ScAgSn (P-62m): calculated and measured properties

Lattice constant c
- calculated, r2SCAN: 4.328 Å
- calculated, PBEsol: 4.3 Å
- expt.: 4.339 Å (X-ray diffraction)

Volume
- calculated, PBE: 21.92 Å³/atom
- calculated, SevenNet-0 (machine-learned potential): 21.79 Å³/atom
- calculated, r2SCAN: 21.31 Å³/atom
- calculated, PBEsol: 20.65 Å³/atom
- calculated, PET-OMAD-S (machine-learned potential): 20.62 Å³/atom
- expt.: 20.94 Å³/atom (293 K, diffraction)

Lattice constant a
- calculated, PBEsol: 7.067 Å
- calculated, r2SCAN: 7.152 Å
- expt.: 7.082 Å (X-ray diffraction)